Computed values

When 3C-SiC in F-43m (-1% uniaxial deformation along [001]) is calculated with MACE-MPA-0 (machine-learned potential), the strain-induced change in total energy is 0.805 meV per atom and the tension-positive uniaxial stress is -2.425 GPa.
We ran rev-vdW-DF2 on an isolated sheet of Pt2SSe3 (remark: doubtful) and found that its ionisation energy is 5.75 eV.
We ran PBEsol on Al3ScN4 in P-43m (cell parameters taken from GaAl3N4) and found that its directional harmonic mean hole mass ⟨1/mh*⟩⁻¹ is 1.830 m_e.
When Zn5Mg3O8 in P3m1 (38% unlike-species pairs, P3m1 ordering) is calculated with PBEsol, the average volume per atom is 11.8 Å³/atom.
When GaAlCu2O4 in P-3m1 is calculated with SevenNet-l3i5+D3(BJ) (machine-learned potential), the enthalpy of formation is -1.72 eV per atom.
We ran PET-OMat-S (machine-learned potential) on ScAgF4 in P4/mmm (pressure: 4 GPa) and found that its average volume per atom is 16.6 Å³/atom.
We ran r2SCAN on Nb3Ta2C5 in R-3m (cell parameters taken from Ta2Nb3N5) and found that its DOS near EF (about ±0.2 eV) is 0.340 states/eV per atom.
We ran PBEsol on PtZrGe in F-43m (pressure: 4 GPa) and found that its a-axis lattice constant is 6.085 Å, its mass per unit volume is 10.58 g/cm3, its mean NN distance is 2.635 Å, its min. Zr–1NN distance is 2.635 Å, its distance from zirconium to the furthest atom in its first coordination sphere is 2.635 Å and its volume change is -2.352 %.
We ran PBEsol on C in Fd-3m (-1.5% uniaxial deformation along [110]) and found that its lowest ω_opt(Γ) (< 0 if imaginary) is 1305 cm-1, its average ε∞ is 5.858 and its orientationally averaged refractive index in the long-wavelength limit is 2.420. When unstrained C (Fd-3m) is measured, the electronic permittivity is 5.7. When unstrained C (diamond, Fd-3m) is measured, the refractive index is 2.42 (visible light).
When InAlO3 in R3c (+2.25% biaxial strain in the (0001) plane) is calculated with HSE06@PBE, the theoretical minimum direct band gap is 3.765 eV.
When HfNb2TaC3 in R3m is calculated with PBEsol (remark: doubtful: it includes the strain energy of another functional's geometry), the enthalpy of formation is -0.67 eV per atom.
We ran PET-OMat-S (machine-learned potential) on Ni2Pt3Co in P2/m and found that its isotropic shear modulus μ (Hill approximation) is 89.54 GPa, its polycrystalline Young's modulus (Hill) is 232.8 GPa, its νH is 0.300, its longitudinal sound speed in the polycrystalline material is 4.458 km/s, its polycrystalline transverse sound velocity is 2.382 km/s and its θD from elastic constants is 333.9 K.